Calculated properties

Formula & Symmetry & System & Theory & Result & lab value \\
\hline
SnAlPt5 & P4/mmm & - & LDA (VWN) & near-Fermi-level density of states (DOS, window half-width ≈ 0.2 eV) 0.460 states/eV per atom & - \\
Al3Ti & Pmmm & - & HSE & near-Fermi-level density of states (DOS, window half-width ≈ 0.2 eV) 0.359 states/eV per atom & - \\
CuTiHf & I4mm & -1.5% uniaxial strain along [100] & HSE & near-Fermi-level density of states (DOS, window half-width ≈ 0.2 eV) 0.365 states/eV per atom; average v_F 4.322 10⁵ m/s; energy relative to the unstrained structure 1.744 meV/atom; applied uniaxial stress (σ > 0 for tension) -2.353 GPa & - \\
RhV & Pm-3m & - & LDA & near-Fermi-level density of states (DOS, window half-width ≈ 0.2 eV) 1.708 states/eV per atom; average v_F 2.921 10⁵ m/s; spin polarisation near the Fermi level 33.07 %; max. atomic spin moment m_s 1.022 μB & - \\
In2Cu4TiZr & P4/mmm & - & r²SCAN & near-Fermi-level density of states (DOS, window half-width ≈ 0.2 eV) 0.395 states/eV per atom & - \\
Mg5Y & P6/mmm & - & HSE & near-Fermi-level density of states (DOS, window half-width ≈ 0.2 eV) 0.451 states/eV per atom & - \\
SrAg2SnSi & I4mm & - & r²SCAN & near-Fermi-level density of states (DOS, window half-width ≈ 0.2 eV) 0.309 states/eV per atom; Voigt–Reuss–Hill shear modulus 32.20 GPa; modulus of elasticity (Hill average) 83.17 GPa; elastic stiffness coefficient c11 115.0 GPa; elastic stiffness coefficient c12 25.37 GPa; elastic stiffness coefficient c13 53.43 GPa & - \\
TaMoCo2 & Cmmm & - & LDA & near-Fermi-level density of states (DOS, window half-width ≈ 0.2 eV) 0.902 states/eV per atom; average v_F 4.118 10⁵ m/s & - \\
Ta4Nb3 & P6/mmm & -3.6% biaxial strain in the (0001) plane & LDA & near-Fermi-level density of states (DOS, window half-width ≈ 0.2 eV) 0.831 states/eV per atom & - \\
B2Al2N3As & Cmm2 & - & r²SCAN & near-Fermi-level density of states (DOS, window half-width ≈ 0.2 eV) 0.067 states/eV per atom & - \\
BaRhGe3 & I4mm & - & WC & near-Fermi-level density of states (DOS, window half-width ≈ 0.2 eV) 0.395 states/eV per atom & - \\
Cu6ZnGa & P-6m2 & - & r²SCAN+SOC & near-Fermi-level density of states (DOS, window half-width ≈ 0.2 eV) 0.276 states/eV per atom & - \\
MoHf2N3 & Immm & - & r²SCAN & near-Fermi-level density of states (DOS, window half-width ≈ 0.2 eV) 0.346 states/eV per atom & - \\
Fe2NiPd & Cmmm & on the lattice of Fe2PtPd & BLYP & near-Fermi-level density of states (DOS, window half-width ≈ 0.2 eV) 0.904 states/eV per atom; average v_F 3.465 10⁵ m/s; spin polarisation near the Fermi level -66.89 %; max. atomic spin moment m_s 2.947 μB & - \\
AlRhRu & Cmcm & - & r²SCAN & near-Fermi-level density of states (DOS, window half-width ≈ 0.2 eV) 0.945 states/eV per atom & - \\
CuMo3 & P2/m & - & GGA-PBEsol & near-Fermi-level density of states (DOS, window half-width ≈ 0.2 eV) 0.786 states/eV per atom; average v_F 4.042 10⁵ m/s; Voigt–Reuss–Hill shear modulus 77.80 GPa; modulus of elasticity (Hill average) 211.1 GPa; polycrystalline Poisson's ratio ν (Hill average) 0.356; isotropic aggregate V_P 5.893 km s⁻¹ & - \\
Ni2RuMo & Pmm2 & - & BLYP & near-Fermi-level density of states (DOS, window half-width ≈ 0.2 eV) 0.996 states/eV per atom; average v_F 2.673 10⁵ m/s & - \\
ZnSrBa2 & P4mm & - & vdW-DF3-opt2 & near-Fermi-level density of states (DOS, window half-width ≈ 0.2 eV) 1.271 states/eV per atom; average v_F 3.052 10⁵ m/s & - \\
MoK2Br6 & R-3 & - & LDA & near-Fermi-level density of states (DOS, window half-width ≈ 0.2 eV) 0.559 states/eV per atom; spin polarisation near the Fermi level 99.97 %; max. atomic spin moment m_s 1.586 μB & - \\
Ge5Si2C & P3m1 & +1.5% uniaxial strain along [11-20] & SCAN & near-Fermi-level density of states (DOS, window half-width ≈ 0.2 eV) 0.065 states/eV per atom & - \\
TiPt2In & Fm-3m & - & r²SCAN+rVV10 & near-Fermi-level density of states (DOS, window half-width ≈ 0.2 eV) 0.737 states/eV per atom; average v_F 4.368 10⁵ m/s & - \\
TaIr2Cu & I4/mmm & +1.6% biaxial strain in the (001) plane, other dimensions held & GGA-PBEsol & near-Fermi-level density of states (DOS, window half-width ≈ 0.2 eV) 0.545 states/eV per atom; average v_F 5.214 10⁵ m/s; energy relative to the unstrained structure 12.98 meV/atom; average of the two in-plane principal stresses (tension taken as positive) 8.754 GPa & - \\
Pt2PdSrO6 & Cmmm & - & SOGGA & near-Fermi-level density of states (DOS, window half-width ≈ 0.2 eV) 0.148 states/eV per atom; Voigt–Reuss–Hill shear modulus 56.07 GPa; modulus of elasticity (Hill average) 153.6 GPa; polycrystalline Poisson's ratio ν (Hill average) 0.370; isotropic aggregate V_P 5.399 km s⁻¹; v_t (polycrystal) 2.453 km s⁻¹ & - \\
TaNbB2 & Pmc21 & - & HISS & near-Fermi-level density of states (DOS, window half-width ≈ 0.2 eV) 0.155 states/eV per atom & - \\
rock-salt TaC & Fm-3m & - & GGA-PBEsol & near-Fermi-level density of states (DOS, window half-width ≈ 0.2 eV) 0.310 states/eV per atom; average v_F 9.601 10⁵ m/s; directionally averaged bare plasma frequency 8.318 eV; direction-averaged ρλ 6.919 10⁻¹⁶ Ω m² & plasma energy 7.9 eV (fit to optical phase data) \\
SnHfSe2Te2 & P-3m1 & - & HSE06+D3(BJ) & near-Fermi-level density of states (DOS, window half-width ≈ 0.2 eV) 0.127 states/eV per atom; Voigt–Reuss–Hill shear modulus 25.39 GPa; modulus of elasticity (Hill average) 62.75 GPa; elastic stiffness coefficient c11 99.32 GPa; elastic stiffness coefficient c12 24.34 GPa; elastic stiffness coefficient c13 18.53 GPa & - \\
Cu2Pt3Ba & P6/mmm & - & r²SCAN & near-Fermi-level density of states (DOS, window half-width ≈ 0.2 eV) 0.455 states/eV per atom; directionally averaged bare plasma frequency 3.613 eV; ω_p (basal plane) 3.666 eV; intraband plasma energy for polarisation parallel to the c axis 3.506 eV; direction-averaged ρλ 21.61 10⁻¹⁶ Ω m²; (ρλ)_ab 19.79 10⁻¹⁶ Ω m² & - \\
Sn2Al3RhZr3 & P-62m & - & HSE & near-Fermi-level density of states (DOS, window half-width ≈ 0.2 eV) 0.721 states/eV per atom & - \\
RuNb2 & P-3m1 & at 4 GPa & HSE & near-Fermi-level density of states (DOS, window half-width ≈ 0.2 eV) 0.316 states/eV per atom & - \\
Al6Ga2Mn & P-62m & - & HSE & near-Fermi-level density of states (DOS, window half-width ≈ 0.2 eV) 0.260 states/eV per atom & - \\
Al3Cu3Ni2 & P-62m & - & r²SCAN & near-Fermi-level density of states (DOS, window half-width ≈ 0.2 eV) 0.299 states/eV per atom & - \\
Cu4Zn5 & I4/mmm & - & SG4 & near-Fermi-level density of states (DOS, window half-width ≈ 0.2 eV) 0.215 states/eV per atom & - \\